With rigid-ion Morse (force field), we obtain for MgCo3O4 (Pm) a volume of 12.0 Å³ per atom. Measurements on MnFe2Si (Fm-3m) find a volume of 10.92 Å³/atom (diffraction). Calculations on MnFe₂Si (R-3m, rhombohedral) with PBE (remark: doubtful) yield a volume of 10.9 Å³ per atom. Calculations on Pb₃Ti₂SnO₉ (Cm, monoclinic) (+1.5% isotropic strain within the (001) plane) with PBE yield a volume of 14.9 Å³ per atom. With PBEsol, we obtain for ZnTiO₃ (Imma, orthorhombic) a volume of 10.1 Å³ per atom.